{"compound": "Al₅B₄Mo₄Ni₃", "space_group": "Pmmm", "method": "r2SCAN, at 300 K with vibrations", "equilibrium volume at 300 K (r2SCAN + phonons) [Å³/atom]": 11.59}
{"compound": "B₂Ru₂Y", "space_group": "Fddd", "method": "r2SCAN, at 300 K with vibrations", "equilibrium volume at 300 K (r2SCAN + phonons) [Å³/atom]": 14.37}
{"compound": "YSiB", "space_group": "P-6m2", "method": "r2SCAN, at 300 K with vibrations", "equilibrium volume at 300 K (r2SCAN + phonons) [Å³/atom]": 15.26}
{"compound": "wurtzite BeO", "space_group": "P6₃mc", "method": "r2SCAN, at 300 K with vibrations", "equilibrium volume at 300 K (r2SCAN + phonons) [Å³/atom]": 6.96, "measured": "volume 6.90 Å³/atom (diffraction)"}
{"compound": "Ge₂Ni₂Pr", "space_group": "I4/mmm", "method": "r2SCAN, at 300 K with vibrations", "equilibrium volume at 300 K (r2SCAN + phonons) [Å³/atom]": 17.10, "measured": "volume 16.77 Å³/atom (diffraction)"}
{"compound": "PbFCl-type BrFSr", "method": "r2SCAN, at 300 K with vibrations", "equilibrium volume at 300 K (r2SCAN + phonons) [Å³/atom]": 22.47}
{"compound": "Br₄Li₂Mg", "space_group": "Pmn2₁", "method": "r2SCAN, at 300 K with vibrations", "equilibrium volume at 300 K (r2SCAN + phonons) [Å³/atom]": 29.72}
{"compound": "O₆V₂Zn", "space_group": "Pbcn", "method": "r2SCAN, at 300 K with vibrations", "equilibrium volume at 300 K (r2SCAN + phonons) [Å³/atom]": 10.15, "measured": "O6V2Zn (C2): volume 11.07 Å³/atom (diffraction)"}
{"compound": "antifluorite K₂Te", "method": "r2SCAN+rVV10, at 300 K with vibrations", "equilibrium volume at 300 K (r2SCAN + phonons) [Å³/atom]": 45.66, "measured": "volume 46.50 Å³/atom (diffraction)"}
{"compound": "B-O₅V₂", "method": "r2SCAN, at 300 K with vibrations", "equilibrium volume at 300 K (r2SCAN + phonons) [Å³/atom]": 10.31, "measured": "O5V2 (Pmmn): volume 12.91 Å³/atom (diffraction)"}
{"compound": "F₆Li₂Si", "space_group": "P321", "method": "r2SCAN, at 300 K with vibrations", "equilibrium volume at 300 K (r2SCAN + phonons) [Å³/atom]": 10.01}
{"compound": "KLiTe", "space_group": "P4/nmm", "method": "r2SCAN+rVV10, at 300 K with vibrations", "equilibrium volume at 300 K (r2SCAN + phonons) [Å³/atom]": 30.24, "measured": "volume 30.12 Å³/atom (diffraction)"}